Calculated properties

trigonal CdS4Zn3 (#156), under biaxial strain of +1.5% in the (10-10) plane / PBE / lowest optical phonon at the zone centre (negative if imaginary) 43.63 cm⁻¹ / mean electronic relative permittivity 6.012
Lu2YN3 (Immm) / SevenNet-0 (machine-learned potential) / lowest optical phonon at the zone centre (negative if imaginary) 107.2 cm⁻¹
Ga4N3F3 (C2) / SevenNet-0 (machine-learned potential) / lowest optical phonon at the zone centre (negative if imaginary) 87.65 cm⁻¹
GaAl2P2As (Cm) / r2SCAN / hole mass (harmonic mean over directions) 0.338 m_e
alpha-Ge2Mo, under biaxial strain of -3% in the (001) plane / PBEsol / lattice constant a 6.133 Å / lattice constant b 3.332 Å / lattice constant c 8.700 Å / density 9.013 g/cm³ / mean distance to the nearest neighbour 2.545 Å / shortest distance from Mo to its first shell of neighbours 2.572 Å; vs experimental value: Ge2Mo (Pnma): a = 6.343, b = 3.451, c = 8.582 Å (diffraction, on the paper's own axes); unstrained Ge2Mo (β, MoSi2 type, I4/mmm): density 8.91 g/cm³ (calculated from X-ray cell)
hexagonal NSc (#187) / PBE / volume 11.9 Å³/atom; vs experimental value: NSc (Fm-3m): volume 11.46 Å³/atom (diffraction)
Ga4AsSb3 (P-43m), on the lattice of Ga4PSb3 / PBEsol / density of states within about 0.2 eV of the Fermi level 0.019 states/eV per atom / shear modulus (Hill average) 33.54 GPa / Young's modulus (Hill average) 85.45 GPa / elastic constant C11 94.21 GPa / elastic constant C12 47.36 GPa / elastic constant C44 42.66 GPa
tetragonal Al2GaSb3 (#119), +1% [001] uniaxial strain / MACE-MPA-0 (machine-learned potential) / energy relative to the unstrained cell 0.420 meV/atom / uniaxial stress, positive in tension 0.454 GPa